Calculations on SiGe (P3m1) with GGA-PBE yield a theoretical energy gap of 0.49 eV. In experiments on Si0.5Ge0.5 (alloy, amorphous), the optical gap is 1.43 eV (film, hydrogenated a-Si,Ge:H, about 50 at.% Ge, magnetron sputtered, Tauc plot).
With LDA+SOC, we obtain for a 2D sheet of 4H-NbSe₂ (1-layer) a theoretical energy gap of 0.00 eV. In experiments on bulk NbSe2 (P-6m2), the band gap is 0 eV (a metal, no gap).
Calculations on the (112̄0) surface of InGa₂Al₂Sb₅ (indium gallium aluminum antimonide) (No. 160) (4.4 Å thick film) with r²SCAN0+D4 yield a theoretical energy gap of 2.55 eV.
With optB88-vdW, we obtain for the PtPdGeSi(100) surface (No. 31) (7.1 Å thick film) a theoretical energy gap of 0.00 eV.
With optB88-vdW, we obtain for a 2D sheet of Bi₂Sb₂SeSTe₄ (No. 8) (layer count 3) (remark: doubtful: the gap is so narrow that the bands may be crossed or inverted) a theoretical energy gap of 0.09 eV.
With GGA-PBE, we obtain for the Ni₂SbTe₂(112̄0) surface (No. 194) (7.8 Å thick film) a theoretical energy gap of 0.00 eV.
Calculations on Sn4Se5S3 (Cm) with HSE06@PBE yield a theoretical energy gap of 1.41 eV.
Calculations on the B₃NP₂(100) surface (No. 44) (4.5 Å thick film) with SCAN yield a theoretical energy gap of 0.00 eV.
With SCAN, we obtain for intermetallic CoGa₃ (No. 136) a theoretical energy gap of 0.00 eV. Experimentally, it has a band gap of 0 eV (tetragonal, a metal, no gap).
Calculations on the intermetallic AgCu₄Al₅(010) surface (No. 8) (4.1 Å thick film) with r²SCAN yield a theoretical energy gap of 0.00 eV.
Calculations on Hg8SeSTe6 (Amm2) with r²SCAN+D3(BJ) yield a theoretical energy gap of 0.00 eV.
Calculations on CaCd2C3N6 (C2/m) with rev-vdW-DF2 yield a theoretical energy gap of 2.49 eV.